DFT results

Calculations on Al3BNP3 [Cm, no. 8] with MACE-MPA-0 (machine-learned potential) yield a volume of 15.8 Å³/atom.
Calculations on SrCaI4 [Cmmm] with MACE-MPA-0 (machine-learned potential) yield a volume of 47.2 Å³/atom.
With DFT (LDA), we obtain for TiSi3O8 [Cmmm, no. 65] a volume of 8.2 Å³/atom.
Calculations on Pb2GeSi2 [R-3m] with DFT-PBEsol yield a volume of 26.8 Å³/atom.
With AM05, we obtain for Tl2Ag2SeTe [P-6m2] a volume of 27.0 Å³/atom.
Calculations on In4BrCl3 [Cm, no. 8] with DFT-r2SCAN yield a volume of 30.5 Å³/atom.
With DFT-HSE06, we obtain for B6P2AsSb3 [P3m1, no. 156] a volume of 15.0 Å³/atom.
Calculations on PtCoO2 (platinum cobalt oxide) [R-3m, no. 166] with DFT-r2SCAN yield a volume of 10.2 Å³/atom.
With PET-MAD-S 1.6 (machine-learned potential), we obtain for Cu2HgGeTe2SSe [Cm, no. 8] (+1.2% axial strain in the [001] direction) a volume of 25.2 Å³/atom.
With SevenNet-l3i5 (machine-learned potential), we obtain for CuHg2BS4 [I-4] a volume of 19.9 Å³/atom.
With r2SCAN+D3(BJ), we obtain for CaMgAsCl [R-3m, no. 166] a volume of 24.2 Å³/atom.
Calculations on Li2MgSnTe4 (lithium magnesium tin telluride) [P2/m, no. 10] with DFT-r2SCAN yield a volume of 26.8 Å³/atom.
With DFT-PBEsol, we obtain for Mo2Ge (molybdenum germanide) [P4/nmm, no. 129] a volume of 15.4 Å³/atom.
Calculations on Mg2OS [Pmmn, no. 59] (under biaxial strain of +1.6% in the (001) plane) with DFT-PBEsol yield a volume of 14.1 Å³/atom.
With bond-order (force field), we obtain for zinc blende CdSe [F-43m, no. 216] (under biaxial strain of -3% in the (111) plane) a volume of 26.7 Å³/atom. As measured, unstrained CdSe (P63mc) has a volume of 28.05 Å³/atom (diffraction).
Calculations on In5Ga2As7 [I-4m2] with DFT-HSE06 yield a volume of 26.8 Å³/atom.